Calculated properties

r²SCAN predicts that SrRuO3 (P21/m) has a shear modulus of 61.4 GPa, a Young's modulus of 160 GPa, a Poisson ratio of 0.30, a density of 6.01 g/cm³, a hydrostatic bulk modulus of 131 GPa and a universal anisotropy index of 1.2. In the lab, SrRuO3 (Pnma) shows a shear modulus of 60.1 GPa (sound velocities), a Young's modulus of 161 GPa (sound velocities), a Poisson's ratio of 0.343 (polycrystal, 97% dense, ultrasonic pulse-echo) and a bulk modulus of 171.7 GPa (polycrystal, 97% dense, ultrasonic pulse-echo). In the lab, SrRuO3 (orthorhombic perovskite, Pnma) shows a density of 6518 kg/m³.